DFT results

Within HSE06+D3, C5H4N2O3S2 (P-1, triclinic) is found to have an a-axis length of 5.801 angstrom, a unit cell dimension b of 7.391 angstrom, a lattice constant c of 9.149 angstrom, a crystallographic density Dx of 1.901 g/cm^3, an average nearest-neighbour interatomic distance of 1.230 angstrom and a shortest N nearest-neighbour distance of 1.011 angstrom. Experimentally, it has a = 5.833, b = 7.459, c = 9.197 Å (293 K, X-ray diffraction, on the paper's own axes).